Computed values

crystal  symmetry  system  experimental value  functional  computed electronic band gap [eV]
orthorhombic SrF2  Pnma  -  -  HSE06@PBE  9.11
orthorhombic TiVC2  Imma  -  -  PBE  0.00
Ba2ZrTiO6  Pmm2  at 3 GPa  Ba2ZrTiO6 (alloy, Pm-3m) at ambient pressure: band gap 3.3 eV (diffuse reflectance)  PBEsol  2.35
AuBi3  P4/mmm  -  -  rSCAN  0.00